compound & symmetry & expt. & theory & atomic volume [Å^3/atom] \\
\hline
EuB2O4 & R-3 & EuB2O4 (Pbcn): volume = 12.34 Å³/atom (diffraction) & r2SCAN & 12.3 \\